Simulation summary

MgCd4S5 (space group R3m) by PBEsol -> second-order elastic constant C13 42.84 GPa, second-order elastic constant C33 95.01 GPa, second-order elastic constant C44 15.31 GPa, Poisson's ratio from the Hill-averaged bulk and shear moduli 0.367, aggregate compressional wave velocity V_P 4.400 km/s, S-wave velocity of the polycrystalline material 2.017 km/s
Na2LiAs (space group P63/mmc) by PBEsol -> second-order elastic constant C13 10.41 GPa, second-order elastic constant C33 53.20 GPa, second-order elastic constant C44 17.33 GPa, Poisson's ratio from the Hill-averaged bulk and shear moduli 0.199, aggregate compressional wave velocity V_P 4.705 km/s, S-wave velocity of the polycrystalline material 2.885 km/s
SrGaAlTe4 (space group P4/nbm) by PBEsol -> second-order elastic constant C13 15.24 GPa, second-order elastic constant C33 69.98 GPa, second-order elastic constant C44 17.85 GPa, Poisson's ratio from the Hill-averaged bulk and shear moduli 0.243, aggregate compressional wave velocity V_P 3.113 km/s, S-wave velocity of the polycrystalline material 1.812 km/s
Cu2InN (space group R-3m) by PBEsol -> second-order elastic constant C13 85.95 GPa, second-order elastic constant C33 133.3 GPa, second-order elastic constant C44 29.66 GPa, orientationally averaged unscreened plasma frequency 6.571 eV, ab-plane unscreened plasma frequency 7.388 eV, directionally averaged resistivity–mean free path product 8.579 10⁻¹⁶ Ω m²
MgScPt (space group I4mm) by optPBE-vdW -> second-order elastic constant C13 64.88 GPa, second-order elastic constant C33 86.45 GPa, second-order elastic constant C44 43.04 GPa, orientationally averaged unscreened plasma frequency 3.702 eV, ab-plane unscreened plasma frequency 4.079 eV, Drude plasma energy ħω_p along the c axis 2.800 eV
CdZn4S3Se2 (space group R3m) by PBEsol -> second-order elastic constant C13 43.36 GPa, second-order elastic constant C33 127.3 GPa, second-order elastic constant C44 22.98 GPa, Poisson's ratio from the Hill-averaged bulk and shear moduli 0.324, aggregate compressional wave velocity V_P 4.649 km/s, S-wave velocity of the polycrystalline material 2.372 km/s
YTi2Mn3 (space group P4/mmm) by PBEsol -> second-order elastic constant C13 81.25 GPa, second-order elastic constant C33 202.7 GPa, second-order elastic constant C44 38.26 GPa, maximum local spin moment 1.572 Bohr magnetons, Poisson's ratio from the Hill-averaged bulk and shear moduli 0.310, aggregate compressional wave velocity V_P 5.399 km/s
delta′-NbN (space group P63/mmc), pressure: 5 GPa by r2SCAN -> second-order elastic constant C13 180.4 GPa, second-order elastic constant C33 698.9 GPa, second-order elastic constant C44 223.3 GPa, Poisson's ratio from the Hill-averaged bulk and shear moduli 0.241, aggregate compressional wave velocity V_P 8.785 km/s, S-wave velocity of the polycrystalline material 5.133 km/s; vs measured: NbN (hexagonal epsilon-NbN, P63/mmc) at ambient pressure: Poisson's ratio = 0.272 (ceramic, 300 K, ultrasonic interferometry), longitudinal speed of sound = 8.77 km/s (ceramic, 300 K, ultrasonic interferometry), transverse speed of sound = 4.91 km/s (ceramic, 300 K, ultrasonic interferometry)
MgZn4Se5 (space group I-4) by LDA -> second-order elastic constant C13 62.47 GPa, second-order elastic constant C33 91.96 GPa, second-order elastic constant C44 33.23 GPa, Poisson's ratio from the Hill-averaged bulk and shear moduli 0.352, aggregate compressional wave velocity V_P 4.526 km/s, S-wave velocity of the polycrystalline material 2.162 km/s
Ta2MoRh (space group P4/mmm) by HSE06 -> second-order elastic constant C13 162.6 GPa, second-order elastic constant C33 426.6 GPa, second-order elastic constant C44 82.75 GPa, Poisson's ratio from the Hill-averaged bulk and shear moduli 0.342, aggregate compressional wave velocity V_P 5.086 km/s, S-wave velocity of the polycrystalline material 2.495 km/s
HfTi2Au (space group P4/mmm) by HSE06 -> second-order elastic constant C13 103.2 GPa, second-order elastic constant C33 175.0 GPa, second-order elastic constant C44 97.64 GPa, Poisson's ratio from the Hill-averaged bulk and shear moduli 0.277, aggregate compressional wave velocity V_P 4.568 km/s, S-wave velocity of the polycrystalline material 2.538 km/s
Sc2InAl2N5 (space group R3m) by PBEsol -> second-order elastic constant C13 95.55 GPa, second-order elastic constant C33 476.9 GPa, second-order elastic constant C44 129.7 GPa, Poisson's ratio from the Hill-averaged bulk and shear moduli 0.234, aggregate compressional wave velocity V_P 8.789 km/s, S-wave velocity of the polycrystalline material 5.176 km/s
PbSc2SnO6 (space group R3) by HSE06 -> second-order elastic constant C13 93.50 GPa, second-order elastic constant C33 209.3 GPa, second-order elastic constant C44 58.40 GPa, Poisson's ratio from the Hill-averaged bulk and shear moduli 0.314, aggregate compressional wave velocity V_P 6.028 km/s, S-wave velocity of the polycrystalline material 3.138 km/s
TaNbWMo (space group P4mm) by PBEsol -> second-order elastic constant C13 170.5 GPa, second-order elastic constant C33 401.0 GPa, second-order elastic constant C44 69.09 GPa, orientationally averaged unscreened plasma frequency 7.937 eV, ab-plane unscreened plasma frequency 7.985 eV, Drude plasma energy ħω_p along the c axis 7.839 eV
Cd4HgZnS6 (space group P3m1) by PBEsol -> second-order elastic constant C13 46.20 GPa, second-order elastic constant C33 106.0 GPa, second-order elastic constant C44 15.82 GPa, Poisson's ratio from the Hill-averaged bulk and shear moduli 0.367, aggregate compressional wave velocity V_P 4.064 km/s, S-wave velocity of the polycrystalline material 1.863 km/s
Ca5Sb2OTe (space group P4/mmm) by HSE06 -> second-order elastic constant C13 24.14 GPa, second-order elastic constant C33 89.08 GPa, second-order elastic constant C44 24.11 GPa, Poisson's ratio from the Hill-averaged bulk and shear moduli 0.233, aggregate compressional wave velocity V_P 4.744 km/s, S-wave velocity of the polycrystalline material 2.799 km/s
CaNi4S6O2 (space group R-3m) by PBEsol -> second-order elastic constant C13 31.73 GPa, second-order elastic constant C33 61.90 GPa, second-order elastic constant C44 11.13 GPa, frequency of the highest optical mode at Γ in the computed cell 453.7 1/cm, maximum local spin moment 0.156 Bohr magnetons, Poisson's ratio from the Hill-averaged bulk and shear moduli 0.323
NbNi2Zn (space group P4/mmm) by PBEsol -> second-order elastic constant C13 163.5 GPa, second-order elastic constant C33 234.9 GPa, second-order elastic constant C44 125.2 GPa, orientationally averaged unscreened plasma frequency 5.397 eV, ab-plane unscreened plasma frequency 5.688 eV, Drude plasma energy ħω_p along the c axis 4.762 eV
KNbS2 (space group P-6m2) by PBEsol -> second-order elastic constant C13 34.18 GPa, second-order elastic constant C33 164.7 GPa, second-order elastic constant C44 43.77 GPa, Poisson's ratio from the Hill-averaged bulk and shear moduli 0.238, aggregate compressional wave velocity V_P 5.857 km/s, S-wave velocity of the polycrystalline material 3.435 km/s
BaScGaTe4 (space group P-42m) by PBEsol -> second-order elastic constant C13 17.51 GPa, second-order elastic constant C33 57.66 GPa, second-order elastic constant C44 7.51 GPa, Poisson's ratio from the Hill-averaged bulk and shear moduli 0.324, aggregate compressional wave velocity V_P 2.667 km/s, S-wave velocity of the polycrystalline material 1.362 km/s
HfZrPdZn (space group P4mm) by PBEsol -> second-order elastic constant C13 116.8 GPa, second-order elastic constant C33 161.2 GPa, second-order elastic constant C44 49.55 GPa, orientationally averaged unscreened plasma frequency 3.996 eV, ab-plane unscreened plasma frequency 3.962 eV, Drude plasma energy ħω_p along the c axis 4.063 eV
Bi4As2S3 (space group P-3m1) by rVV10 -> second-order elastic constant C13 27.50 GPa, second-order elastic constant C33 53.85 GPa, second-order elastic constant C44 29.65 GPa, Poisson's ratio from the Hill-averaged bulk and shear moduli 0.244
Mo2RhNi (space group P4/mmm) by PBEsol -> second-order elastic constant C13 212.6 GPa, second-order elastic constant C33 413.7 GPa, second-order elastic constant C44 170.8 GPa, Poisson's ratio from the Hill-averaged bulk and shear moduli 0.304, aggregate compressional wave velocity V_P 6.416 km/s, S-wave velocity of the polycrystalline material 3.407 km/s
Cd3ZnS3Te (space group R3m) by PBEsol -> second-order elastic constant C13 41.85 GPa, second-order elastic constant C33 96.13 GPa, second-order elastic constant C44 16.57 GPa, Poisson's ratio from the Hill-averaged bulk and shear moduli 0.354, aggregate compressional wave velocity V_P 4.026 km/s, S-wave velocity of the polycrystalline material 1.914 km/s